Computed values

We ran r2SCAN+rVV10 on monoclinic C10H24N2O4 (space group C2/m) and found that its volume is 8.4 Å³ per atom. Experiment gives it a volume of 9.15 Å³/atom (298 K, diffraction). We ran DFT (r2SCAN) on orthorhombic Pt5CuZn6 (space group Cmmm) and found that its volume is 13.9 Å³ per atom.